PET-OMAD-S (machine-learned potential) gives BaSnS2 (P21/c) a ΔEf of -1.3 eV atom⁻¹.
HSE06@PBE gives an orthorhombic InGaN2(100) slab (Pmn21) (6.8 Å film) a calculated band-gap energy of 1.8 eV. When In0.5Ga0.5N (alloy, wurtzite, P63mc) is measured, the band gap is 1.75 eV (film, 295 K, optical absorption).
DFT-PBE gives rock-salt TiN a near-Fermi-level density of states (DOS, window half-width ≈ 0.2 eV) of 0.426 states/eV per atom and an average band velocity magnitude at EF of 6.998 10⁵ m/s.
PET-OMat-S (machine-learned potential) gives a rhombohedral Pb4GeSeTe4(11-20) slab (R3m) (4.4 Å film) a surface energy per unit area of 0.1 J/m².
WC gives monoclinic YLuTa2O8 (P2) a calculated widest gap in the density of states around EF of 3.924 eV and a calculated E_LUMO − E_HOMO of 3.924 eV.
SevenNet-0 (machine-learned potential) gives the (110) surface of MnCo2Ni (Pmm2) (8.2 Å film) a surface energy per unit area of 1.4 J/m².
DFT-PBE predicts that orthorhombic Ta5NbC2N4 (Imm2) has an average distance between Nb and its 3 nearest neighbours of 2.069 angstrom.
DFT-r2SCAN predicts that a neutral Cd vacancy (site 4 of 4) in Cd4Hg2S3Se3 (P1) (24-atom cell, from the pure elements) has a defect formation energy of 3.9 eV.